DFT results

## orthorhombic MoCo2 (Immm, No. 71), biaxial ε∥ = +2%, (001) plane
r2SCAN results
unit-cell edge length a: 2.648 Å
lattice parameter b: 3.731 Å
c: 7.668 Å
theoretical density: 9.373 g/cm3
mean nearest-neighbour distance: 2.521 Å
shortest Co–neighbor distance in the first coordination shell: 2.521 Å

## CdHgC4N4Se4 (I-4)
r2SCAN results
unit-cell edge length a: 11.78 Å
theoretical density: 3.786 g/cm3
mean nearest-neighbour distance: 1.527 Å
avg. NN distance (Se): 1.796 Å
measured: a = 11.649, c = 4.513 Å (291 K, diffraction)

## tetragonal Sc2HfIn (P4/mmm, No. 123)
r2SCAN results
unit-cell edge length a: 3.299 Å
c: 8.376 Å
theoretical density: 6.982 g/cm3
mean nearest-neighbour distance: 3.122 Å
mean Hf–neighbor distance (12 nearest neighbors): 3.206 Å

## copper molybdate-III, biaxial ε∥ = -3%, (010) plane
r2SCAN results
remark: not the ground state; doubtful: two programs disagree under PBEsol
unit-cell edge length a: 4.604 Å
measured: CuMoO4 (P-1): a = 4.737, b = 4.872, c = 5.864 Å (crystal structure determination, on the paper's own axes)

## cubic Cs2LiAlCl6 (Fm-3m, No. 225), under an applied pressure of 0.5 GPa
r2SCAN results
unit-cell edge length a: 10.03 Å
theoretical density: 3.370 g/cm3
mean nearest-neighbour distance: 2.622 Å
shortest Li–neighbor distance in the first coordination shell: 2.666 Å
maximum distance from Li to its first-shell neighbors: 2.666 Å
volume change: -1.870 %

## alpha′-gallium(III) sulfide (Cc, No. 9), under an applied pressure of 2 GPa
r2SCAN results
unit-cell edge length a: 11.02 Å
lattice parameter b: 6.348 Å
c: 6.985 Å
theoretical density: 3.737 g/cm3
volume change: -4.706 %
measured: Ga2S3 (Cc) at ambient pressure: density 3.65 g/cm³ (298 K); Ga2S3 (monoclinic ordered metal-deficient zinc blende, Cc): a = 11.117 Å (Cc setting, powder XRD, on the paper's own axes)

## orthorhombic silicon carbide (Pnnm, No. 58), under an applied pressure of 6 GPa
r2SCAN results
unit-cell edge length a: 5.045 Å
lattice parameter b: 5.503 Å
c: 3.043 Å
theoretical density: 3.152 g/cm3
mean nearest-neighbour distance: 1.739 Å
shortest C–neighbor distance in the first coordination shell: 1.597 Å
measured: SiC (6H, 15R and 3C mixture) at ambient pressure: density 3.22 g/cm³ (ceramic, hot-pressed, mixed polytypes)

## rhombohedral SnGe4Se4Te (R3m, No. 160), biaxial ε∥ = -1.5%, (0001) plane
r2SCAN results
unit-cell edge length a: 3.968 Å
c: 56.12 Å
theoretical density: 5.551 g/cm3
mean nearest-neighbour distance: 2.685 Å
shortest Se–neighbor distance in the first coordination shell: 2.635 Å
maximum distance from Se to its first-shell neighbors: 3.219 Å

## monoclinic CdHg5Se2Te4 (Cm, No. 8), under an applied pressure of 3 GPa
r2SCAN results
unit-cell edge length a: 14.80 Å
lattice parameter b: 4.477 Å
c: 12.56 Å
theoretical density: 7.856 g/cm3
mean nearest-neighbour distance: 2.691 Å
shortest Se–neighbor distance in the first coordination shell: 2.614 Å

## trigonal GaAl2Sb3 (P3m1, No. 156), under an applied pressure of 2 GPa
r2SCAN results
unit-cell edge length a: 4.314 Å
c: 10.56 Å
theoretical density: 4.771 g/cm3
mean nearest-neighbour distance: 2.638 Å
shortest Al–neighbor distance in the first coordination shell: 2.641 Å
maximum distance from Al to its first-shell neighbors: 2.650 Å

## tetragonal Zr3ZnIn2 (P4/mmm, No. 123)
r2SCAN results
unit-cell edge length a: 3.127 Å
c: 12.72 Å
theoretical density: 7.594 g/cm3
mean nearest-neighbour distance: 3.010 Å
mean Zr–neighbor distance (12 nearest neighbors): 3.086 Å

## SrPdCuZn (R3m)
r2SCAN results
unit-cell edge length a: 4.328 Å
c: 15.85 Å
theoretical density: 6.258 g/cm3
mean nearest-neighbour distance: 2.652 Å

## tetragonal CaIr2SiGe (I4mm, No. 107)
r2SCAN results
unit-cell edge length a: 4.120 Å
c: 10.17 Å
theoretical density: 10.10 g/cm3
mean nearest-neighbour distance: 2.546 Å

## CuAl2-type Ta2Ni (I4/mcm)
r2SCAN results
unit-cell edge length a: 6.189 Å
c: 4.842 Å
theoretical density: 15.06 g/cm3
mean nearest-neighbour distance: 2.556 Å
measured: a = 6.216, c = 4.872 Å (diffraction)

## K2NiF4-type dicalcium silicate (I4/mmm, No. 139), +0.8% strain applied along the [110] axis
r2SCAN results
unit-cell edge length a: 3.581 Å
c: 11.61 Å
theoretical density: 3.844 g/cm3
mean nearest-neighbour distance: 1.941 Å
shortest O–neighbor distance in the first coordination shell: 1.790 Å
maximum distance from O to its first-shell neighbors: 1.802 Å
measured: unstrained Ca2SiO4 (α_HP, I4/mmm): a = 3.564, c = 11.66 Å; unstrained Ca2SiO4 (β, P21/c): density 3.2 g/cm³

## tetragonal ZnHfN2 (I-42d, No. 122)
r2SCAN results
unit-cell edge length a: 4.701 Å
c: 9.727 Å
theoretical density: 8.400 g/cm3
mean nearest-neighbour distance: 2.055 Å
shortest Hf–neighbor distance in the first coordination shell: 2.050 Å
maximum distance from Hf to its first-shell neighbors: 2.050 Å